DFT results

[GGA-PBE] hexagonal Ni in P63/mmc, no. 194: volume per atom = 10.9 Å³/atom [experiment: Ni (Fm-3m): volume 10.94 Å³/atom (293 K, diffraction)]
[MACE-MPA-0 (machine-learned potential)] NbO2 in I41/amd: formation enthalpy = -2.60 eV atom⁻¹ [experiment: NbO2 (I41/a): formation enthalpy -796 kJ/mol (298 K, thermochemical tables)]
[GGA-PBE] pyrite-type RhSe2 in Pa-3, no. 205: density = 7.696 g/cm³, mean nearest-neighbour (NN) spacing = 2.526 Å, a-axis length = 6.083 Å, average distance from the Rh site to its 6 nearest neighbors = 2.526 Å [experiment: density 8.012 g/cm³ (pyrite, powder, X-ray density), a = 5.982 Å (diffraction)]
[GGA-PBEsol] CeRhHg2In3 in P-4m2: volume per atom = 22.8 Å³/atom